Formula, Symmetry, Case, expt., Method, Remark, Result
Sr2Pd2In, C2/c, "+4.5% biaxial strain in the (100) plane, other dimensions held", -, DFT (r2SCAN), -, electronic density of states near the Fermi level (within about 0.2 eV) 0.433 states/eV per atom; strain energy Es 35.41 meV per atom; ⟨σ∥⟩ (tension positive) 4.442 GPa
Li2FeO3, C2/m, +1% biaxial strain in the (001) plane, -, DFT (PBEsol), "doubtful: the average over energy may be far from the value at the Fermi level itself, and can even change the other way", near-EF spin polarization -99.49 %
Fe5Co3, Cmmm, +1.5% biaxial strain in the (001) plane, -, DFT (PBE), -, cell volume per atom 11.7 A^3/atom
TiVO4, I-4m2, +1.2% biaxial strain in the (110) plane, -, PET-OMat-S (machine-learned potential), -, strain energy Es 2.152 meV per atom; ⟨σ∥⟩ (tension positive) 2.410 GPa
Cr2PtO5, Cmcm, -, -, PBE+U, -, largest local magnetic moment (spin contribution) 2.910 μB
Nb3V2N5, Amm2, -, -, LAK, -, theoretical bandgap 0.00 eV
In2GeSiO7, Cm, -3% biaxial strain in the (001) plane, -, DFT (PBEsol), doubtful, strain energy Es 12.98 meV per atom
YGaN2, P3m1, on the lattice of InGaN2, -, DFT (PBEsol), -, nearest-neighbor distance averaged over all atoms 1.989 Å; Y-site bond length averaged over the 4 nearest neighbours 2.147 Å
LiCaAlF6, P-31m, -, "LiCaAlF6 (trigonal, P-31c): density 2.99 g/cm³ (300 K)", DFT (PBEsol), -, crystallographic density Dx 2.910 g cm⁻³; nearest-neighbor distance averaged over all atoms 1.935 Å; length of lattice vector a 5.072 Å; lattice parameter c 9.629 Å
ordered Cd0.5Hg0.5Te, P3m1, +0.5% biaxial strain in the (0001) plane, -, PET-MAD-S 1.6+D3(BJ) (machine-learned potential), -, lowest Γ-point phonon frequency excluding acoustic modes (imaginary reported as negative) 24.80 1/cm
WO3, Pm-3m, "+2.4% biaxial strain in the (001) plane, other dimensions held", "unstrained WO3 (monoclinic, P21/c): band gap 2.61 eV (powder, UV-vis diffuse reflectance)", GW (G0W0@LDA), -, theoretical bandgap 0.99 eV
D022-TiGa3, -, -, volume 15.67 Å³/atom (diffraction), DFT (PBEsol), -, cell volume per atom 15.2 A^3/atom